Calculated properties

At the rev-vdW-DF2 level, P₈O₉ (R-3m) shows a V/N of 12.8 A^3/atom.
According to r²SCAN+D3(BJ)-ATM, C₇H₅F₂NO (P2₁) (under 4 GPa) has a V/N of 8.3 A^3/atom. Experimentally, C7H5F2NO (P21) at ambient pressure has a volume of 10.34 Å³/atom (123 K, diffraction).
At the PBEsol level, Ga₅N₄P (I-4m2) ((001)-plane biaxial strain: +1%) shows a V/N of 12.9 A^3/atom.
At the HSE06 level, monoclinic Nb₆C₅ (C2/m) shows a V/N of 12.0 A^3/atom. When it is measured, the volume is 12.00 Å³/atom (diffraction).
At the PBEsol level, Hf₂TaGe₆ (C222) shows a V/N of 16.7 A^3/atom.
According to r²SCAN+rVV10, hexagonal Pd₂Ge (P-62m) has a V/N of 14.9 A^3/atom.
At the PET-OMat-S (machine-learned potential) level, Zr₂TiCo₃Cu₆ (Fmmm) shows a V/N of 13.3 A^3/atom.
At the PBEsol level, Hf₃CdC₂ (P6₃/mmc) shows a V/N of 15.5 A^3/atom.